First-principles data

formula; symmetry; theory; remark; result; measured
CuGdGe; P6₃/mmc, #194; r2SCAN meta-GGA; the magnetic order is undecided; magnetic moment per atom 0.00 μ_B/atom; -
In₅KS₈; C2/m, #12; r2SCAN meta-GGA; -; "density 4.30 g cm⁻³; energy above the lowest-energy combination of other phases -2 meV per atom; E_coh per atom 3.49 eV per atom"; -
BaN₆W₃; P6₃/m, #176; r2SCAN meta-GGA; -; "density 8.26 g cm⁻³; E_coh per atom 5.99 eV per atom; D(EF) 0.371 per eV per atom"; -
B2 iron rhodium; Pm-3m, #221; r2SCAN meta-GGA; -; volume per atom 13.4 Å³ per atom; volume = 13.41 Å³/atom (diffraction)
Cd₃Co₃Fe₂O₁₂; Ia-3d, #230; r²SCAN+U; -; magnetic moment per atom 0.25 μ_B/atom; -
F₆GePt; R-3, #148; r2SCAN meta-GGA; -; "largest local moment 1.39 μB; μ_0M_s 0.00 T; min(E_non-FM) − EFM -4 meV per magnetic atom"; -
RhVO4; P21/c; r2SCAN meta-GGA; -; volume per atom 10.1 Å³ per atom; -
Ba₃I₂O₅V₂; I4/mmm, #139; r²SCAN+rVV10; -; ΔHf -2.64 eV per atom; -